DFT results

r2SCAN run on monoclinic ordered Sc₀.₆Al₀.₄N (C2/m, #12), (100) face, 6.9 Å film finished: computed electronic band gap = 1.87 eV
HSE06 run on GeS2 (P3221), (10-11) surface, 8.0 Å film finished: computed electronic band gap = 1.60 eV; vs experiment: bulk GeS2 (amorphous): optical gap = 3.15 eV
HSE06@PBE run on GaNbO4 (Cmmm), (010) surface, 10.0 Å film finished: computed electronic band gap = 3.65 eV
PBE run on LiH (Fm-3m), (001) surface, 10.1 Å film finished: computed electronic band gap = 2.34 eV
PBEsol run on hexagonal CuGa₂SiN₄ (P6̄m2, #187), (112̄0) face, 6.4 Å film finished: computed electronic band gap = 0.00 eV
PBEsol run on Ga2AlAs2Sb (Pmn21), (100) surface, 8.2 Å film finished: computed electronic band gap = 0.83 eV
optB86b-vdW run on monoclinic TiSnS₄ (C2/m, #12), two-dimensional crystal, 2 layers finished: computed electronic band gap = 0.00 eV
PBE0@PBE run on Sr2MgB2O6 (C2/m), (100) surface, 7.9 Å film finished: computed electronic band gap = 5.53 eV; vs experiment: bulk Sr2MgB2O6 (C2/m): optical gap = 7.21 eV (single crystal, UV cut-off edge in transmission)
HSE06@PBE run on tetragonal ordered Ge₀.₅Si₀.₅O₂ (P4̄2₁m, #113) finished: computed electronic band gap = 4.82 eV
LDA run on CdI2-type HfSe₂, two-dimensional crystal, 2 layers finished: computed electronic band gap = 0.29 eV; vs experiment: bulk HfSe2 (CdI2-type layered hexagonal, P-3m1): band gap = 1.22 eV (single crystal, 300 K, optical absorption)
HSE06@PBE run on wurtzite AlAs (P63mc) finished: computed electronic band gap = 2.40 eV; vs experiment: AlAs (phase not stated): band gap = 2.2 eV (at 0 or 4 K)
PBEsol run on SnSiSTe₃, two-dimensional crystal finished: computed electronic band gap = 0.00 eV